Formula  Symmetry  Case  measured  Method  Result
MgV2O4  I41/amd  -  ordered moment = 0.7 μB (for V, neutron diffraction)  DFT (PBEsol)  density of states within about 0.4 eV of the Fermi level 0.649 states/eV per atom; largest spin moment on one atom 1.361 μB
Cr2Ru  Fd-3m  neutral Cr-on-Ru antisite, 24-atom cell  -  hybrid DFT (HSE06)  density of states within about 0.4 eV of the Fermi level 0.721 states/eV per atom
Pt5S4Se5Te  P3m1  neutral missing Pt atom (site 2 of 5), 45 atoms per supercell  -  optB88-vdW  density of states within about 0.4 eV of the Fermi level 0.315 states/eV per atom
ordered Zr0.5Ti0.5Au3  C2/m  neutral Ti-on-Au antisite defect (next to 8 Au, 2 Ti and 2 Zr), 32 atoms per supercell  -  DFT (PBEsol)  density of states within about 0.4 eV of the Fermi level 0.711 states/eV per atom